Simulation summary

Compound & Symmetry & Case & Method & Volume [Å³ per atom] & measured \\
\hline
Sr2NiReO6 & I4/m & - & PET-OMat-S (machine-learned potential) & 12.6 & volume = 12.17 Å³/atom (diffraction) \\
hcp Pd & P63/mmc & - & WC & 14.8 & Pd (Fm-3m): volume = 14.71 Å³/atom (diffraction) \\
ScLaSe3 & P21/m & - & HSE06 & 27.3 & - \\
IrSiP & Pmn21 & -0.75% biaxial strain in the (010) plane & mBEEF & 14.6 & - \\